Computed values

| formula | symmetry | case | functional | remark | result | experimental value |
|---|---|---|---|---|---|---|
| CsRbCo2F8 | P4/nmm, tetragonal | - | r2SCAN | - | maximum local spin moment 3.190 μ_B | - |
| marcasite-type RuAs2 | Pnnm | at 4 GPa | MACE-MPA-0 (machine-learned potential) | - | minimum optical phonon frequency ω_min at the Γ point (imaginary modes negative) 117.5 cm^-1 | - |
| BaZnF4 (barium zinc fluoride) | Cmc21, orthorhombic | - | r2SCAN | - | minimum optical phonon frequency ω_min at the Γ point (imaginary modes negative) 53.17 cm^-1; orientationally averaged electronic relative permittivity ε_r,∞ 2.408; static refractive index n(0) averaged over directions 1.552 | refractive index 1.517 (at 530 nm, along c) |
| Eu2Zn5Si3 | P4mm, tetragonal | - | PBE+U | - | volume 19.0 Å³/atom | - |
| MgCrFeO4 | C2/c, monoclinic | - | r2SCAN | - | net spin moment 0.00 Bohr magnetons per atom | - |
| Hf2ZrWC4 | C2/m, monoclinic | - | PET-OMat-S (machine-learned potential) | - | heat of formation -0.74 eV atom⁻¹ | - |
| HFeSe2 | Pnnm, orthorhombic | - | LDA | - | unit-cell edge length a 5.173 Å; b 5.742 Å; unit-cell parameter c 3.579 Å; ρ 6.709 g cm⁻³; average nearest-neighbor distance 1.861 Å; shortest bond length from Se to its first coordination sphere 1.699 Å | - |
| Al3B5N8 | Amm2 | - | rev-vdW-DF2 | - | volume 10.9 Å³/atom | - |
| SrMgF4 (strontium magnesium fluoride) | Cmc21, orthorhombic | (001) in-plane biaxial strain of +2% | PBE | - | volume 14.2 Å³/atom | unstrained SrMgF4 (P21): volume 13.31 Å³/atom (298 K, diffraction) |
| PdNiSi | P-62m, hexagonal | - | PBE | - | heat of formation -0.61 eV atom⁻¹ | - |
| GaAlN2 | P3m1, trigonal | - | HSE06@PBE | - | calculated minimum direct band gap 3.925 eV | - |
| La3AgSiS7 | P63, hexagonal | (0001) in-plane biaxial strain of -1.5% | HSE06 | - | calculated band gap 2.98 eV | - |
| In2Ga3P4As | Imm2 | -0.8% biaxial strain in the (010) plane | GFN1-xTB (tight binding) | - | energy difference ΔE with respect to the unstrained lattice 1.239 meV/atom; average in-plane stress (tensile positive) -1.054 GPa | - |
| In2AlAs2Sb | Imm2, orthorhombic | uniaxially strained by +2.4% along [001], zero transverse strain | r2SCAN | - | energy difference ΔE with respect to the unstrained lattice 4.213 meV/atom; σ_uniaxial (tensile > 0) 1.961 GPa | - |
| RuCo3Si8 | R-3m, rhombohedral | uniaxially strained by +2.4% along [1-100], zero transverse strain | PET-OMat-S (machine-learned potential) | - | energy difference ΔE with respect to the unstrained lattice 4.437 meV/atom; σ_uniaxial (tensile > 0) 4.312 GPa | - |
| NaBaZrBiO6 | F-43m, cubic | (001) in-plane biaxial strain of +0.5% | PBEsol | - | calculated minimum direct band gap 1.372 eV | - |
| SnSi4C5 | I-4m2, tetragonal | (100) in-plane biaxial strain of -1.5% | PBE | - | energy difference ΔE with respect to the unstrained lattice 8.062 meV/atom; average in-plane stress (tensile positive) -7.521 GPa | - |
| KBaZrNbO6 | F-43m, cubic | - | PBEsol | - | static k value 117.7 | - |
| RbGa3 | I-4m2, tetragonal | (100) in-plane biaxial strain of -1.2% | PBE | - | unit-cell edge length a 6.425 Å; unit-cell parameter c 15.06 Å; ρ 4.723 g cm⁻³; average nearest-neighbor distance 2.833 Å; shortest bond length from Ga to its first coordination sphere 2.496 Å; distance from gallium to the furthest atom in its first coordination sphere 2.858 Å | unstrained RbGa3 (I-4m2): a = 6.315 Å (single crystal, single-crystal X-ray diffraction) |
| BaCd2P2 | P-3m1, trigonal | - | PBEsol | - | calculated band gap 0.77 eV | band gap 1.46 eV (powder, photoluminescence) |
| MoCrNi2 | P4/mmm, tetragonal | (001) in-plane biaxial strain of +1.2% | PET-MAD-S 1.6 (machine-learned potential) | - | energy difference ΔE with respect to the unstrained lattice 4.148 meV/atom; average in-plane stress (tensile positive) 4.397 GPa | - |
| Co2Pd | P-3m1, trigonal | (0001) in-plane biaxial strain of +0.75% | LDA | - | lattice strain Δd/d_0 of the (0001) planes -0.495 % | - |
| Au3In4Sn2 | P3m1, trigonal | - | PBEsol | - | heat of formation -0.23 eV atom⁻¹ | - |
| CuSnO2 | - | isolated sheet, uniaxial strain of +1.6% in the sheet plane, transverse to the shortest primitive vector | optB86b-vdW | doubtful | average DOS within approximately ±0.2 eV of the Fermi level 0.272 states/eV per atom | - |
| TaNbSi2C4 | P3m1, trigonal | ordered, space group P3m1, 30% unlike pairs | LDA | - | average DOS within approximately ±0.4 eV of the Fermi level 0.348 states/eV per atom | - |
| Zr2Br3Cl5 | P1, triclinic | (001)-plane biaxial strain: +2%, cell clamped out of plane | LDA | - | calculated band gap 2.99 eV | - |
| Na2LiSbO4 | P-6m2 | +0.5% biaxial strain in the (0001) plane | HSE03 | - | calculated band gap 0.00 eV | - |
| CeCuSiH | P-3m1, trigonal | - | PBE | without LO-TO splitting | maximum zone-center phonon frequency (no LO-TO splitting) 1006 cm^-1 | - |
| NaLiH2 | P4/mmm, tetragonal | (001) in-plane biaxial strain of -1% | r2SCAN | doubtful | m_e* 0.48 m_e | - |
| Ge5S3Se7 | Cm, monoclinic | - | PBE+D3(BJ) | - | ρ 5.230 g cm⁻³; average nearest-neighbor distance 2.489 Å; unit-cell edge length a 21.89 Å; b 3.535 Å; unit-cell parameter c 8.532 Å; β angle of the conventional unit cell 103.2 ° | - |
| rutile hafnium oxide | - | (001) in-plane biaxial strain of +0.8% | CHGNet 0.3.0 (machine-learned potential) | - | energy difference ΔE with respect to the unstrained lattice 1.585 meV/atom; average in-plane stress (tensile positive) 2.607 GPa | - |
| Cu3GeO4 | Cm, monoclinic | at 3 GPa | PBE+rVV10L | - | average DOS within approximately ±0.2 eV of the Fermi level 0.578 states/eV per atom | - |